First-principles data

monoclinic Pt4MoHfSi6 (space group No. 6), neutral O interstitial (O(i)), pure-element reservoirs, 24-atom supercell; OFR2 (remark: doubtful: it includes the strain energy of another functional's geometry); formation energy E_f: -1.7 eV
tetragonal RuRb2Cl4Br2 (space group No. 139); PBEsol+DMFT; largest screened d-shell local moment in the paramagnetic phase: 1.757 μ_B; maximum instantaneous local moment of a d shell: 2.140 μ_B
MoBaF6, (11-20) surface slab, with a thickness of about 11 Å, orientation given in the ordered crystal's own axes; HSE; largest atomic spin magnetic moment: 1.733 μ_B
Rb2KAg3Sb2 (space group R-3m), neutral K-on-Rb antisite, 32-atom cell; r2SCANh; theoretical largest energy gap near the Fermi level: 1.937 eV; theoretical energy of the lowest unoccupied state relative to the highest occupied state: 1.937 eV
orthorhombic YSi (space group No. 63); HISS+SOC; density of states within about 0.4 eV of the Fermi energy: 0.478 states/eV per atom
monoclinic ScYSi3Ge3 (space group No. 12); HSE; theoretical energy band gap: 0.0 eV
tetragonal Ru3MoSi2 (space group No. 123); PET-OMAD-S (machine-learned potential); enthalpy of formation: -0.5 eV/atom
trigonal Pt4TiSe8Te2 (space group No. 156), neutral missing Te atom (v(Te)) (site 1 of 2), 45-atom supercell; r²SCAN; density of states within about 0.4 eV of the Fermi energy: 0.309 states/eV per atom; spin polarization around the Fermi energy: 7.35 %; net spin magnetisation per cell: 0.244 μ_B; largest atomic spin magnetic moment: 0.092 μ_B
Cu2HgSiS4 (space group Pmn21), Nb substituting for Si, 1 in 4; HSE; theoretical energy of the lowest unoccupied state relative to the highest occupied state: 0.930 eV; net spin magnetisation per cell: 1 μ_B; largest atomic spin magnetic moment: 0.588 μ_B
tetragonal AlSc2Y (space group No. 123), neutral Sc-on-Al antisite defect (Sc(Al)), pure-element reservoirs, 32-atom supercell; DFT-LDA (remark: doubtful: it includes the strain energy of another functional's geometry); formation energy E_f: 1.4 eV
hexagonal MoMgN2 (space group No. 194), Se substitutional on N (Se(N)), 1/16 substitution; r²SCAN; unit-cell parameter a: 2.955 Å; lattice parameter c: 10.78 Å; ⟨dNN⟩ (dopant site, 6-fold coordination): 2.373 Å; relative change in mean atomic volume: 5.606 %
Zr3N2S (space group P63/mmc), Se substituting for S, 1 in 6; GGA-PBEsol; density of states within about 0.4 eV of the Fermi energy: 0.294 states/eV per atom
tetragonal Al8Ni4CoMn3 (space group No. 139); GGA-PBEsol; density of states within about 0.4 eV of the Fermi energy: 0.577 states/eV per atom; spin polarization around the Fermi energy: -24.49 %; largest atomic spin magnetic moment: 1.742 μ_B; MCA energy (positive for easy-axis anisotropy): 0.053 meV atom⁻¹; uniaxial magnetocrystalline anisotropy constant Ku (positive for easy axis): 0.719 MJ/m³; orbital magnetic moment of the most magnetic element: 0.027 μ_B
tetragonal ZnAg5Sb (space group No. 123), Li substitutional on Zn (Li(Zn)), 1/4 substitution; r2SCAN+rVV10; substitution energy E_sub: -0.3 eV
tetragonal PbSnCo4Mn2 (space group No. 123); GGA-PBEsol; cell volume per atom: 13 A^3/atom
hexagonal TaTi6SiC4 (space group No. 187), neutral missing C atom (v(C)) (site 1 of 2), pure-element reservoirs, 48-atom supercell; GGA-PBEsol; formation energy E_f: 2.3 eV
rhombohedral Zr2HfS6 (space group No. 148); HSE06+D3; theoretical energy band gap: 1.9 eV
rhombohedral TiF (space group No. 166), 2D form, N = 4 layers; HISS; theoretical energy band gap: 0.0 eV
rhombohedral SnSb2Te4 (space group No. 166), Re substitutional on Sb (Re(Sb)), 1/8 substitution; r²SCAN (remark: doubtful: it includes the strain energy of another functional's geometry); substitution energy E_sub: 2.0 eV
Cu2AgInTiSe4 (space group P-42m); GGA-PBEsol; enthalpy of formation: -0.4 eV/atom
monoclinic Cd2Rb2OSe2(010) surface (space group No. 12), d_slab = 8.5 Å; r2SCAN+D4 (remark: doubtful: it includes the strain energy of another functional's geometry); surface energy σ: 0.5 J/m²
tetragonal AlSb(110) surface (space group No. 136), d_slab = 13.3 Å; SOGGA; VBM depth below vacuum: 4.9 eV [lab value: AlSb (F-43m): ionisation energy = 5.22 eV ((110) face)]
trigonal Sr3Si5 (space group No. 157), Ge substitutional on Si (Ge(Si)) (8-fold site), 1/15 substitution; r2SCAN+D3(BJ)-ATM; density of states within about 0.4 eV of the Fermi energy: 0.290 states/eV per atom
tetragonal Ga2Ni5Sb(100) surface (space group No. 139), d_slab = 7.5 Å; SevenNet-0 (machine-learned potential); surface energy σ: 1.2 J/m²